{"compound": "CdI2-type palladium ditelluride", "method": "PET-OMAD-S (machine-learned potential)", "elastic constant C44 [GPa]": 30.62, "Poisson's ratio (Hill average)": 0.336, "longitudinal speed of sound in a polycrystal [km/s]": 3.664, "transverse speed of sound in a polycrystal [km/s]": 1.823, "elastic Debye temperature [K]": 211.8, "measured": "Debye temperature 202 K (trigonal CdI2 type, single crystal, calorimetric, thermal relaxation calorimetry)"}
{"compound": "TiSiC₂", "space_group": "P3m1, no. 156", "method": "MACE-MPA-0 (machine-learned potential)", "elastic constant C44 [GPa]": 59.42, "Poisson's ratio (Hill average)": 0.342, "longitudinal speed of sound in a polycrystal [km/s]": 8.017, "transverse speed of sound in a polycrystal [km/s]": 3.929, "elastic Debye temperature [K]": 578.7}